Calculated properties

* MnZnS2 [Cm], +1.5% biaxial strain in the (010) plane: PET-OMat-S (machine-learned potential) average volume per atom 21.5 Å³/atom
* vanadium titanium carbide (VTiC2) [P4/mmm]: PBEsol average volume per atom 9.3 Å³/atom
* dysprosium europium germanide (Dy2EuGe4) [Cmcm]: PBE+U ΔE_f -0.65 eV/atom
* tantalum niobium tungsten carbide (Ta4NbW3C4) [Pm]: PBEsol DOS within ~0.4 eV of E_F 0.354 states/eV per atom
* scandium indium aluminum nitride (ScInAl2N4) [P3m1], pressure: 3 GPa: PBEsol (remark: without LO-TO splitting) top zone-centre optical mode 766 cm⁻¹
* magnesium cadmium zinc oxide (MgCd2ZnO4) [P3m1]: PBE direction-averaged hole mass m_h (harmonic mean) 0.332 m₀, polycrystalline shear modulus in the Voigt-Reuss-Hill approximation 28.17 GPa, VRH-averaged elastic modulus E 77.33 GPa, C11 132.7 GPa, C12 76.72 GPa
* ordered ZnS0.5Se0.5 [P3m1]: PET-OMAD-S (machine-learned potential) average volume per atom 20.8 Å³/atom
* boron nitride (BN) [P-6m2], biaxially strained by +3% in the (0001) plane: LDA lowest zone-center optical phonon frequency (negative if imaginary) 56.90 cm⁻¹
* ordered Sc0.75In0.25N [R-3m], +1.6% biaxial strain parallel to (0001), zero out-of-plane strain: PET-MAD-S 1.6 (machine-learned potential) E_strain 8.876 meV atom⁻¹, avg. in-plane stress (+ = tension) 7.383 GPa
* rock-salt strontium monoxide, pressure: 4 GPa: PBEsol average volume per atom 16.3 Å³/atom [measured: SrO (Fm-3m) at ambient pressure: volume = 17.18 Å³/atom (diffraction)]
* PbZn4SeTe4 [R3m]: PBEsol electron band mass 0.63 m₀
* BaBC7 [Amm2]: PBE average volume per atom 13.2 Å³/atom
* GeInSbTe4, free-standing 2D crystal: HSE06@PBE (remark: doubtful) ionization energy 5.12 eV
* ruthenium silicide (RuSi2) [Fm-3m]: LDA DOS at the Fermi level 0.852 states/eV per atom
* intermetallic IrCo2Ag [P3m1]: PBE ΔE_f 0.21 eV/atom
* ordered Ga0.125Al0.875P [R3m], biaxially strained by -1% in the (11-20) plane: PET-MAD-S 1.6+D3(BJ) (machine-learned potential) average volume per atom 19.9 Å³/atom
* Mo4GaSe4S4 [Cm]: HSE06 net spin moment 0.08 Bohr magnetons per atom
* cesium iron gallium sulfide (Cs2FeGaS4) [C2], biaxially strained by -1.5% in the (001) plane: SevenNet-l3i5 (machine-learned potential) average volume per atom 31.4 Å³/atom
* CrGaF5 [Immm]: LAK maximum local spin moment 3.747 μB
* In9Ga3Se6TeS5 [P31m], -1% biaxial strain in the (0001) plane: PBEsol+D3(BJ) electron band mass 0.11 m₀
* niobium telluride (Nb4Te3) [R-3m], constrained to the Bi4Te3 lattice: PBEsol DOS within ~0.2 eV of E_F 0.818 states/eV per atom
* cubic ZrO2 [Fm-3m], at 2.5 GPa: WC direction-averaged hole mass m_h (harmonic mean) 0.699 m₀
* ordered Ta0.5Nb0.5C [P4/mmm], constrained to the TaNbN2 lattice: TPSS (remark: doubtful) avg. Fermi velocity v_F 8.882 10⁵ m/s
* SnReSe4 [P3m1], at 4 GPa: rev-vdW-DF2 DOS within ~0.2 eV of E_F 0.504 states/eV per atom, DOS spin polarization near E_F 57.38 %, maximum local spin moment 0.840 μB